Calculations on wurtzite cadmium(II) selenide with PBE yield a volume of 29.8 Å^3/atom. Measurements on it find a volume of 28.05 Å³/atom (diffraction).
With PET-OMat-S (machine-learned potential), we obtain for HfTiSi2 (#31) a volume of 16.1 Å^3/atom.
With Stillinger-Weber (force field), we obtain for Zn5HgS4Se2 (#8) a volume of 21.8 Å^3/atom.
With PBEsol, we obtain for NaLi3S6 (#8) a volume of 19.0 Å^3/atom.